DFT results

## In1 Lu1 N2 (P4/mmm, #123)
DFT (PBE) results
remark: without LO-TO splitting
highest zone-center phonon: 463 cm⁻¹

## Al1 Co2 Ir1 Ti2 (Amm2, #38), -0.75% biaxial strain parallel to (100)
DFT (PBEsol) results
longest distance from Al to its first shell of neighbours: 2.779 Å
strain normal to the (100) plane: 0.860 %

## Mo1 S1 Te1 (R3m, #160), +1.2% biaxial strain parallel to (0001)
rev-vdW-DF2 results
energy relative to the unstrained cell: 3.785 meV/atom
mean in-plane stress, positive in tension: 2.284 GPa

## As1 Ga1 Ni2 (Pmc2_1, #26), [010]–[001] shear strain: +4.5%
vdW-DF-cx results
density of states within about 0.2 eV of the Fermi level: 0.380 states/eV per atom

## Bi5SbSe2Te7 (P3m1), +0.5% biaxial strain in the (0001) plane
GFN1-xTB (tight binding) results
volume: 29.1 Å³ per atom

## Cd1 P1 Sr1 (P-6m2, #187)
PET-OMat-S (machine-learned potential) results
volume: 26.1 Å³ per atom

## Ga1 In1 O6 Y2 (R3, #146)
DFT (PBEsol) results
volume: 12.7 Å³ per atom

## Al2 La1 Lu1 O6 (Pm, #6)
DFT (PBEsol) results
volume: 12.0 Å³ per atom

## Co3 La8 Rh2 (Pm-3m, #221)
DFT (PBE) results
formation energy: -0.19 eV per atom

## Bi1 Fe1 La2 O6 (R-3, #148), [1-100] axis strained uniaxially by +0.8%
MACE-MPA-0 (machine-learned potential) results
energy relative to the unstrained cell: 0.332 meV/atom
uniaxial stress, positive in tension: 0.900 GPa

## MgCoO2 (Pmmm), +1% biaxial strain in the (100) plane
DFT-LDA results
remark: doubtful
density of states within about 0.4 eV of the Fermi level: 0.726 states/eV per atom

## w-BN (P6_3mc, #186), -2.25% biaxial strain parallel to (0001)
PW91 results
volume: 5.8 Å³ per atom
measured: unstrained BN (F-43m): volume = 5.91 Å³/atom (diffraction)

## InTe (C2/m)
PET-OMAD-S+D3(BJ) (machine-learned potential) results
remark: doubtful: it relaxed to a cell whose proportions differ from the given one's by over 8%
volume: 27.7 Å³ per atom
measured: InTe (Fm-3m): volume = 29.22 Å³/atom (diffraction)

## In2AlN3 (Cmc21), +2.25% biaxial strain in the (100) plane
PBEsol+D3 results
electron effective mass: 0.09 electron masses

## Ni1 O1 (P4_2/mnm, #136)
DFT (PBE) results
volume: 11.9 Å³ per atom
measured: Ni1 O1 (Fm-3m): volume = 9.08 Å³/atom (diffraction)

## C6 Si5 Sn1 (Pm, #6), -1.5% biaxial strain parallel to (001)
DFT (PBEsol) results
theoretical smallest direct gap: 0.981 eV